Computed values

Formula & Space group & Case & Method & Remark & Result & experiment \\
\hline
Eu3In2P4 & Pnnm, orthorhombic & - & PBEsol & - & volume 23.6 A^3/atom & volume = 25.59 Å³/atom (90 K, diffraction) \\
ThOSe & P4/nmm, tetragonal & - & PBE0 & - & calculated energy gap 2.21 eV & band gap = 1.65 eV (single crystal, single-crystal optical absorption) \\
wurtzite GaN & P63mc, hexagonal & r2SCAN-D4 optimized structure & r2SCAN & of the electrons alone, at long wavelengths & optical index n 2.32; birefringence magnitude 0.0342 & refractive index = 2.4 (hexagonal) \\
Ba6Al4(B6O13)(B6O14)(BO3)2 & P-1, triclinic & - & MS2 & - & enthalpy of formation -2.82 eV/atom & - \\
Bi3FeMo2O12 & C2/c & - & HSE06 & - & calculated smallest valence-to-conduction band separation at the same k-point 3.67 eV & - \\
CeRhIn5 & P4/mmm, tetragonal & - & vdW-DF2 & - & G (polycrystalline average) 24.9 GPa; tensile modulus (isotropic) 63.3 GPa; isotropic Poisson's ratio 0.269; elastic constant C11 82.6 GPa; elastic constant C12 23.6 GPa; elastic constant C13 30.9 GPa & C11 = 146.7 GPa (tetragonal HoCoGa5 type, single crystal, 300 K, resonant ultrasound spectroscopy), C12 = 45.8 GPa (tetragonal HoCoGa5 type, single crystal, 300 K, resonant ultrasound spectroscopy), C13 = 54 GPa (tetragonal HoCoGa5 type, single crystal, 300 K, resonant ultrasound spectroscopy) \\
rhombohedral perovskite CsGeBr3 & - & - & HSE06 & - & calculated smallest valence-to-conduction band separation at the same k-point 2.23 eV & - \\
strontianite (SrCO3) & - & - & HSE06 & - & enthalpy of formation -2.37 eV/atom & formation enthalpy = -1220.1 kJ/mol (298 K) \\
CsInCl3 & I4/m, tetragonal & r2SCAN+rVV10 optimized structure & G₀W₀@HSE06 & - & calculated energy gap 3.78 eV & optical gap = 2.9 eV (charge-ordered distorted double perovskite, 300 K, optical absorbance in diamond anvil cell) \\
AgAuTe4 & P2/c, monoclinic & - & r2SCAN+rVV10 & - & elastic constant C33 87.9 GPa; elastic constant C44 16.8 GPa; elastic constant C66 29.3 GPa & - \\
BeBr2 & Ibam, orthorhombic & - & BLYP & it relaxed far from the starting structure & volume 92.5 A^3/atom & volume = 26.77 Å³/atom (diffraction) \\
KEuGeS4 & P21, monoclinic & - & HSEsol & - & m_spin(Eu) 6.13 μ_B & - \\
AsI3 & R-3, rhombohedral & - & HSE06 & - & enthalpy of formation -0.22 eV/atom & formation enthalpy = -57 kJ/mol (298 K) \\
B4 ZnO & - & - & SCAN & - & bulk modulus B 155 GPa & bulk modulus = 142.6 GPa (zincite, single crystal, 298 K, adiabatic, constant electric field) \\
hexagonal Na3Sb & - & - & r2SCAN & - & unit cell dimension a 5.321 angstrom; unit-cell edge length c 9.465 angstrom & a = 5.37 Å (hP8) \\
Cs2ZnGe3Te8 & P212121, orthorhombic & - & vdW-DF-cx & - & enthalpy of formation -0.39 eV/atom & - \\